Computed values

| Crystal | Symmetry | System | Functional | Remark | Result | measured |
|---|---|---|---|---|---|---|
| PbBi4Te7 | P-3m1 | neutral Pb interstitial, 36-atom cell | r2SCAN+D3(BJ) | - | largest displacement of a host atom 0.512 Å | - |
| (110)-oriented tetragonal strontium palladium bismuth phosphide SrPd2BiP surface | I4mm, tetragonal | d_slab = 6.6 Å | r2SCAN+rVV10 | - | D(E) averaged from about 0.2 eV below to about 0.2 eV above E_F 0.374 states/eV per atom | - |
| tetragonal ordered Hf0.5Zr0.5O2 | P-4m2, tetragonal | nitrogen on the oxygen site (next to 2 Hf), 25% N doping, -1% biaxial strain in the (001) plane | PBEsol | doubtful: the moment doesn't fit the electron count, so bands are partly filled on this k-mesh | M_tot per cell 0.559 Bohr magnetons; largest local magnetic moment (spin contribution) 0.304 Bohr magnetons | - |
| AuInSn | C2/m | (001) surface, 11.6 Å film | LDA | - | calculated energy gap 0.00 eV | - |
| β-Si3N4 | - | - | r2SCAN | - | calculated energy gap 4.90 eV | Si3N4 (amorphous): band gap = 5.0 eV (stoichiometric) |
| orthorhombic HfTa2ZrNbC5 | Imm2, orthorhombic | - | r2SCAN | doubtful: it includes the strain energy of another functional's geometry | E_f -0.89 eV per atom | - |
| (010)-oriented monoclinic ordered GeS0.5Te0.5 surface | Cm, monoclinic | d_slab = 6.0 Å | MS2 | doubtful: it includes the strain energy of another functional's geometry | surface energy 0.38 J m-2 | - |
| (110)-oriented half-Heusler YAuSn surface | - | d_slab = 4.7 Å | HSE06 | - | E_vac − E_VBM 3.92 eV | - |
| cubic Si4GeC3 | P-43m, cubic | - | SCAN | - | E_f 0.17 eV per atom | - |
| tetragonal magnesium aluminum niobium oxide Mg4AlNbO8 | I-4, tetragonal | neutral hydrogen interstitial, vs. pure elements, 28 atoms/cell | PET-OMat-S (machine-learned potential) | - | defect formation energy 0.49 eV | - |
| (11-20)-oriented rhombohedral titanium chromium carbide TiCrC2 surface | R-3m, rhombohedral | d_slab = 4.4 Å | PBE | doubtful | vacuum work function 4.10 eV | - |
| Cu2TeS2Se2 | Fmm2 | sheet, 1 layer | LDA | doubtful | E_vac − E_VBM 5.45 eV | - |
| (111)-oriented Cu3Au-type LiAu3 surface | - | d_slab = 6.9 Å | RPBE+D3 | doubtful: it includes the strain energy of another functional's geometry | surface energy 1.46 J m-2 | - |
| GeS | - | antimony on the sulfur site in a sheet, doped with 25% antimony | PBE | doubtful | vacuum work function 4.22 eV | - |
| (11-20)-oriented AlB2-type CaGa2 surface | P6/mmm, hexagonal | d_slab = 4.3 Å | PET-OMAD-S (machine-learned potential) | - | surface energy 0.92 J m-2 | - |
| Si3Ge3N8 | Pm | neutral N vacancy (site 2 of 8), 28-atom cell | r2SCAN | - | M_tot per cell 1 Bohr magnetons; largest local magnetic moment (spin contribution) 0.218 Bohr magnetons | - |
| monoclinic Hf2Zr2Se5Te3 | Pm, monoclinic | 2D sheet, 2L | PBE+D3(BJ) | doubtful: the k-mesh, or the interpolation on it, may be too coarse | D(E) averaged from about 0.2 eV below to about 0.2 eV above E_F 0.167 states/eV per atom | - |
| cadmium telluride CdTe | - | (110)-oriented surface, d_slab = 11.7 Å | HSE06 | - | E_vac − E_VBM 5.78 eV | ionisation energy = 5.8 eV ((110) face) |
| cadmium chloride CdCl2 | - | sulfur on the chlorine site in a sheet, site fraction 1/24 | r2SCAN | - | M_tot per cell 1 Bohr magnetons; largest local magnetic moment (spin contribution) 0.502 Bohr magnetons | - |
| Ga5AlN6 | P31m | (10-10) surface, 4.8 Å film | HSE06@PBE | - | electron affinity χ 3.81 eV | - |
| rutile-type VF2 | - | - | LDA | - | total magnetic moment per atom 1.00 μB per atom | - |
| CoPd | P-3m1 | (10-10) surface, 6.8 Å film | r2SCAN | - | D(E) averaged from about 0.2 eV below to about 0.2 eV above E_F 0.747 states/eV per atom; spin polarization near E_F -64.07 %; largest local magnetic moment (spin contribution) 2.109 Bohr magnetons | - |
| Mg3ZnO4 | Pm-3m | neutral O vacancy (next to 6 Mg), 32-atom cell, from the pure elements | PBE | - | defect formation energy 6.66 eV | - |
| hafnium carbide HfC | - | (110) surface slab, roughly 14 Å in thickness, outermost Hf sites occupied by Zr | LDA | - | ⟨d_NN⟩ 2.245 Å; thickness between the outermost atoms 12.81 Å; first-neighbor distance from a substitutional site to the film's host atoms 2.184 Å | - |